Task: estimate the r2SCAN shifted to the HSE06 gap result for Cu2ZnSiTe2Se2 [Fmm2].
Answer: n(0) 2.98, electronic part of the relative permittivity (ε_el) 8.89, 589 nm refractive index 3.25, long-wavelength birefringence 0.137, Δn at 589 nm 0.592 and direct-transition absorption onset at α = 1 × 10⁴ cm⁻¹ 1.27 eV

Task: estimate the r2SCAN+SOC result for Au4SiP8 [I4_1/a].
Answer: E_g (r2SCAN+SOC) 0.83 eV

Q: What does DFT-r2SCAN give for TiTaSn [I4/mmm]?
A: The ΔE_f is -0.23 eV/atom.

Task: estimate the DFT-r2SCAN result for Zr2CoPTe [P6_3/mmc].
Answer: shortest Co–P bond length 2.19 Å, shortest Zr–Co bond length 2.75 Å and shortest Zr–Te bond length 3.03 Å

Task: estimate the r2SCAN+rVV10 result for C6H4Cl2CuN2S [P21/m].
Answer: elastic constant C46 -3.3 GPa

Q: What does DFT-r2SCAN give for TiMnSi [Pnma] (remark: metallic, and in good metals electrons carry most of the heat)?
A: The ratio of bulk modulus to shear modulus is 1.30, the P-wave velocity V_P is 7.15 km s⁻¹, the sound velocity v_T (shear mode) is 4.40 km s⁻¹, the average sound velocity is 4.86 km s⁻¹, the θ_Debye is 598 K and the theoretical minimum κ_L is 1.5 W/m·K.

Q: What does DFT-HSE06 give for Tl2NpPuS4 [P2/m]?
A: The calculated direct band gap is 1.82 eV.

Q: What does r2SCAN shifted to the HSE06 gap give for Ag2TiF6 [P-31m]?
A: The direct-transition absorption onset at α = 1 × 10⁴ cm⁻¹ is 4.62 eV, the calculated optical absorption onset relative to E_g is 0.12 eV, the direct-transition absorption onset at α = 10 × 10⁴ cm⁻¹ is 4.67 eV, the α_direct at λ = 589 nm is 0.00 per μm and the ideal solar conversion efficiency of a 0.5 micron thick PV cell without phonon-assisted absorption is 0.0 %.

Q: What does DFT-r2SCAN give for β-Nb2C [P-31m]?
A: The EFG V_zz (Nb) is -9.64 ×10²¹ V/m², the asymmetry parameter η of the Nb EFG tensor is 0.81, the modulus of the niobium nuclear quadrupole coupling e²Qq/h is 74.6 MHz and the max. NQR freq. (Nb) is 11.7 MHz.

Q: What does DFT-r2SCAN give for CuScSe2 [P2/m]?
A: The m*_h (∥ [10−1]) is 0.39 m₀, the hole effective mass along a direction 3° from [101] is 0.51 m₀ and the hole mass along the b-axis is 1.0 m₀.

Task: estimate the DFT-r2SCAN result for Y4AlS3 [Cmmm].
Answer: real permittivity ε′ at 633 nm -1.1 and imaginary part of the dielectric function at 633 nm 11

Q: What does DFT-HSE06 give for rock salt KI?
A: The calculated direct band gap is 5.03 eV, the calculated band gap with SOC is 4.69 eV and the calculated minimum direct band gap with spin-orbit coupling is 4.69 eV.
Experimentally, it has a band gap of 6.0 eV (rocksalt) and an optical gap of 5.8 eV (lowest absorption peak).

Task: estimate the DFT-r2SCAN result for Hf2Ru6C [Fm-3m].
Answer: elastic constant C11 385 GPa, elastic constant C12 211 GPa and elastic constant C44 158 GPa

Task: estimate the DFT-r2SCAN result for MnFe6Ga [P-6m2].
Answer: EFG V_zz (Mn) 0.52 ×10²¹ V/m², asymmetry parameter η of the Mn EFG tensor 0.00, modulus of the manganese nuclear quadrupole coupling e²Qq/h 4.16 MHz, max. NQR freq. (Mn) 1.25 MHz and EFG V_zz (Ga) -0.03 ×10²¹ V/m²

Task: estimate the DFT-r2SCAN result for Nb5Si4 [P6_3/mcm].
Answer: intraband plasma frequency 3.16 eV, RMS Fermi velocity 3.70 ×10⁵ m/s, product of resistivity and mean free path 19.3 ×10⁻¹⁶ Ω m², minimum plasma energy ħω_p 2.95 eV, maximum Drude plasma frequency 3.54 eV and ρλ product along the best axis 16.1 ×10⁻¹⁶ Ω m²

Task: estimate the DFT-r2SCAN result for Pt2CoGa [P4/mmm].
Answer: D(E_F) with spin-orbit interaction 0.28 per eV per atom